C12H14BiBr5N2 (P21/c): theory against experiment

### Volume
| source | value | notes |
|---|---|---|
| r²SCAN+rVV10 | 13.83 Å³/atom | calculated |
| measured | 14.25 Å³/atom | 293 K, diffraction |